Calculated properties

NbSiC2 (P3m1, no. 156) by GGA-PBEsol → density of states within about 0.4 eV of the Fermi energy 0.222 states/eV per atom
fluorite-type PtAl2, (110) face, slab thickness = 12.5 Å by MACE-MPA-0 (machine-learned potential) → specific surface energy 1.15 J m⁻²
In4Ga2Se3S3, nanosheet by GGA-PBE → valence band maximum below the vacuum level 6.05 eV
Ga2AsP (P-4m2, no. 115), neutral Ga antisite on the P site, supercell size: 32 atoms, reference: pure elements by PET-OMat-S (machine-learned potential) → defect formation energy 2.18 eV
Pd, (111) face, slab thickness = 17.9 Å by PW91 → work function Φ 5.29 eV; vs measured: work function 5.55 eV ((111) face)
Si4CGe3 (R3m, no. 160), Co dopant on a Si site (next to 1 C), 1-in-16 replacement by r2SCAN meta-GGA → density of states within about 0.4 eV of the Fermi energy 0.147 states/eV per atom
MnPS3 (C2/m, no. 12), nanosheet, 1-layer slab by rVV10 (remark: not the ground state) → cleavage energy 0.33 J m⁻²
Ta2Co (I4/mcm, no. 140), (101) face, slab thickness = 9.5 Å by DFT-LDA (remark: doubtful: it includes the strain energy of another functional's geometry) → specific surface energy 3.43 J m⁻²
Ni3RhCu2Al2 (Fmm2) by GGA-PBEsol → E_f -0.27 eV atom⁻¹
TlBiSeTe (R3m, no. 160), neutral Bi-site vacancy, supercell size: 28 atoms, reference: pure elements by GGA-PBEsol → defect formation energy 2.64 eV
SrCaF4 (R-3m, no. 166) by GGA-PBEsol → volume 14.6 Å³ per atom
Co, (111)-oriented film, approx. thickness 14 Å, Pt instead of the outermost Co by LDA (VWN) → magnetic moment 1.26 μB/atom
KCl, (001) face, slab thickness = 12.4 Å by GGA-PBE (remark: doubtful: it includes the strain energy of another functional's geometry) → specific surface energy 0.10 J m⁻²; vs measured: surface energy 0.11 J/m² ((001) face, extrapolated to 0 K, cleavage or contact angle)
KScBr4 (Cmmm) by GGA-PBE → volume 37.0 Å³ per atom
MgTaReZn (F-43m, no. 216) by GGA-PBEsol → a-axis length 6.307 Å
BeZn2S2Se (P3m1, no. 156), (11-20) face, slab thickness = 5.6 Å by HSE06@PBE → calculated smallest direct gap 3.363 eV
Na4TiSnO6 (C2, no. 5) by PW91 (remark: doubtful: it includes the strain energy of another functional's geometry) → Na2TiO3–Na2SnO3 mixing energy (C2/c endmembers as reference) 21.59 meV/atom
BP, (110)-oriented film, thickness ≈ 10 Å by r2SCAN meta-GGA → E_vac − E_CBM 5.03 eV
Nb6InSn (Pm-3), neutral In-on-Sn antisite, 32-atom cell, from the pure elements by GGA-PBE (remark: doubtful: it includes the strain energy of another functional's geometry) → defect formation energy 0.76 eV
rhombohedral perovskite KNbO3 by GGA-PBE → volume 13.4 Å³ per atom; vs measured: KNbO3 (P4mm): volume 12.98 Å³/atom (diffraction)
ZrPtGe2 (Pmn21, no. 31), neutral Pt-site vacancy, supercell size: 32 atoms, reference: pure elements by r2SCAN meta-GGA (remark: doubtful: it includes the strain energy of another functional's geometry) → defect formation energy 1.55 eV
LaPd2As2 (I4/mmm), Cu substituting for Pd, 1 in 10 by r2SCAN+SOC → density of states within about 0.4 eV of the Fermi energy 0.316 states/eV per atom
BiSb3Se3Te3 (Cm, no. 8), nanosheet, 1-layer slab by r2SCAN+D4 → E_vac − E_CBM 4.65 eV
ZnFeTe2 (P-3m1, no. 164), (11-20) face, slab thickness = 4.2 Å by GGA-PBE (remark: doubtful) → work function Φ 4.38 eV
Ga2SeS (P3m1, no. 156), nanosheet, 1-layer slab by PBE+D3 (remark: doubtful) → E_vac − E_CBM 3.96 eV
Hf2ZrTiN4Br4 (Fmm2, no. 42) by MACE-MPA-0+D3(BJ) (machine-learned potential) → volume 20.2 Å³ per atom
Pb6SnS7 (R-3m, no. 166) by PET-MAD-S 1.6 (machine-learned potential) → isotropic shear modulus μ (Hill approximation) 27.45 GPa, Young's modulus E in the Hill approximation 70.78 GPa, second-order elastic constant C11 91.16 GPa, second-order elastic constant C12 32.05 GPa, second-order elastic constant C13 44.72 GPa, second-order elastic constant C33 78.00 GPa
Ni2AsSb (P-6m2, no. 187), neutral As-site vacancy, supercell size: 32 atoms, reference: pure elements by WC (remark: doubtful: it includes the strain energy of another functional's geometry) → defect formation energy 1.81 eV
Mo3Al (Immm) by GGA-PBE → density of states within about 0.2 eV of the Fermi energy 0.769 states/eV per atom, average band velocity magnitude at E_F 3.702 10⁵ m/s
Sb2Se2Te, As dopant on a Te site in a sheet, 1-in-7 replacement by GGA-PBE → work function Φ 5.46 eV
TiWGe (P-62m, no. 189), (10-10) face, slab thickness = 18.2 Å by GGA-PBEsol → calculated band gap E_g 0.00 eV
SnSi3O8 (C2/m, no. 12) by SevenNet-l3i5 (machine-learned potential) → volume 9.0 Å³ per atom